Calculated properties

L12-ordered NiPd₃
functional: MEAM (force field)
volume per atom: 14.0 Å3/atom

Hg₅Se₂Te₃ (C2), (100) face, 15.4 Å film
functional: revPBE
electron affinity (EA): 4.75 eV

wurtzite GaN (P63mc), (10-10) surface, 8.3 Å film
functional: DFT (PBE)
remark: doubtful: it includes the strain energy of another functional's geometry
surface formation energy: 1.78 J/m2

GeSi₄Sn₃ (P2), neutral vacancy on the Si sublattice (V_Si) (site 2 of 3), 32-atom cell, from the pure elements
functional: DFT (PBE)
formation energy: 1.47 eV

tausonite (strontium titanium oxide), neutral Li interstitial (Liᵢ), 40-atom cell, from the pure elements
functional: MACE-MPA-0 (machine-learned potential)
formation energy: 0.55 eV

Pt2GeSi (Pmc21), (010) surface, 12.1 Å film
functional: WC
remark: doubtful: it includes the strain energy of another functional's geometry
surface formation energy: 1.90 J/m2

gallium antimonide (I4̄m2), (100) face, 10.9 Å film
functional: LDA (VWN)
D(E) averaged from about 0.2 eV below to about 0.2 eV above E_F: 0.371 states/eV per atom

CaMg₇Si₄ (P4̄3m), Al-for-Mg substitution (Al_Mg) (site 1 of 3), 1 in 14
functional: PET-MAD-S 1.6 (machine-learned potential)
energy of substitution: 0.82 eV

GeSeSnTe (R3m), (112̄0) face, 8.4 Å film
functional: revPBE
remark: doubtful: it includes the strain energy of another functional's geometry
surface formation energy: 0.20 J/m2

TiSiO4 (P2), neutral O vacancy (site 4 of 6), 36-atom cell, from the pure elements
functional: DFT (PBE)
formation energy: 5.31 eV

manganese monosulfide (R3̄m), neutral vacancy on the Mn sublattice (V_Mn), 28-atom cell, Mn-rich
functional: r2SCAN meta-GGA
remark: doubtful: it includes the strain energy of another functional's geometry
formation energy: 2.49 eV

L12 Ni₃Ti, (111) face, 6.2 Å film
functional: r2SCAN meta-GGA
remark: doubtful
D(E) averaged from about 0.2 eV below to about 0.2 eV above E_F: 0.915 states/eV per atom

HfN₃Ti₂ (Immm), neutral Hf antisite on the Ti site (Hf_Ti), 30-atom cell, from the pure elements
functional: DFT (PBE)
formation energy: 0.06 eV

CGeSiSn (P3m1)
functional: RPBE
D(E) averaged from about 0.4 eV below to about 0.4 eV above E_F: 0.069 states/eV per atom

AlCo₈NbTa₂ (C2/m)
functional: MACE-MPA-0 (machine-learned potential)
formation energy per atom: -0.25 eV per atom

AlAs₂Ga (Cm), neutral Al antisite on the Ga site (Al_Ga) (site 1 of 2), 32-atom cell, from the pure elements
functional: DFT (PBE)
remark: doubtful: it includes the strain energy of another functional's geometry
formation energy: -0.31 eV

AgCuS (Pnma), (010) surface, 5.9 Å film
functional: DFT (PBEsol)
calculated smallest valence-to-conduction band gap at the same k-point: 1.662 eV
experiment: bulk AgCuS (room-temperature orthorhombic (beta), Cmc21): band gap 0.9 eV (optical diffuse reflectance)

Sr3Ca2O5 (C2/m), (010) surface, 5.2 Å film
functional: DFT (PBE)
remark: doubtful: it includes the strain energy of another functional's geometry
surface formation energy: 1.56 J/m2

Mo₃S₃Se₅W (P3m1), As-for-Se substitution (As_Se) (site 3 of 5), 6.67% As
functional: DFT (PBE)
calculated largest eigenvalue gap in the neighborhood of the Fermi level: 0.619 eV
calculated energy gap between occupied and unoccupied states: 0.000 eV

AlN₃Sc₂ (P3̄m1), (101̄0) face, 10.7 Å film
functional: DFT (PBE)
electron affinity (EA): 2.95 eV

In3Al3P3Sb2As (P31m)
functional: DFT-LDA
remark: doubtful: so small a gap may close between the k-points
calculated E_gap: 0.03 eV

ZrSn2S6 (C2/m), sheet, 1 layer
functional: rev-vdW-DF2
m_e*: 0.65 m0

AuLa (Cmcm), Li-for-Au substitution (Li_Au), under -0.5% of biaxial strain in the (001) plane, 1 in 12
functional: DFT (PBEsol)
energy of substitution: 1.83 eV

zinc-blende mercuric telluride
functional: PBE+D3
remark: doubtful
v_L (polycrystal): 2.595 km s⁻¹
polycrystalline shear wave velocity: 1.102 km s⁻¹
Debye temperature derived from elastic moduli: 112.6 K
experiment: longitudinal speed of sound 2.76 km/s (298 K), Debye temperature 143 K (cubic)